First-principles data

TaGe2 [P6222], compare: mixture
functional: LDA
DFT-LDA atomic volume: 15.46 Å³/atom
LDA-calculated formation enthalpy ΔH_f at 0 K: -0.319 eV/atom
experiment: volume = 15.79 Å³/atom (diffraction)